Calculated properties

r2SCAN, without spin-orbit coupling, averaged at 300 K predicts that YInTeO6 (P321) has an average hole effective mass of 13.39 m0.

hybrid DFT (HSE06) gives LaTiO2N (Ima2) a magnetization M of 0.00 μB/atom.

DFT (r2SCAN) gives BiNiTe (P2<sub>1</sub>3) a formation energy per atom of -0.14 eV atom⁻¹.

hybrid DFT (HSE06) gives Hg<sub>2</sub>SO<sub>4</sub> (C2) a formation energy per atom of -0.99 eV atom⁻¹. Experimentally, Hg2SO4 (P2/c) has a formation enthalpy of -740 kJ/mol (298.15 K, CODATA evaluation of measurements).